rhombohedral Al$_{6}$BP$_{7}$ (space group R3m, rhombohedral) was studied in HSE06 (remark: doubtful: it includes the strain energy of another functional's geometry), where its formation energy equals -0.6 eV per atom.
Within AM05, trigonal Mg$_{2}$SiS$_{4}$ (space group P-3m1, trigonal) is found to have a volume of 20 Å³ per atom.
Within mBEEF, tetragonal Ir$_{2}$AgCuAl$_{2}$ (space group P4mm, tetragonal) (remark: doubtful: it includes the strain energy of another functional's geometry) is found to have a formation energy of -0.4 eV per atom.
Within PBEsol, hexagonal Fe$_{6}$In$_{2}$SnSb (space group P-6m2, hexagonal) (cell parameters taken from Pd$_{6}$In$_{2}$SnSb) is found to have a net magnetic moment of 1.4 μB per atom.
Measurements on C8H6Br4 (P-1) find a volume of 14.70 Å³/atom (100 K, diffraction). C8H6Br4 (space group P-1) was studied in LDA, where its volume equals 13 Å³ per atom.
In experiments on MnSe2 (cubic, Pa-3), the ordered moment is 5 μB (for Mn, 4.2 K). MnSe2 (space group P-3m1) was studied in LDA+SOC, where its density of states within about 0.2 eV of the Fermi level equals 0.678 states/eV per atom, its largest spin moment on one atom equals 2.644 μB and its largest orbital moment on one atom, in size equals 0.026 μB.
trigonal In$_{2}$Al$_{4}$N$_{3}$As$_{3}$ (space group P3m1, trigonal) was studied in PBEsol, where its density of states within about 0.4 eV of the Fermi level equals 0.120 states/eV per atom.
ScCuSSe (space group C2/m) was studied in PET-OMAD-S (machine-learned potential), where its lowest optical phonon at the zone centre (negative if imaginary) equals 82.90 cm⁻¹.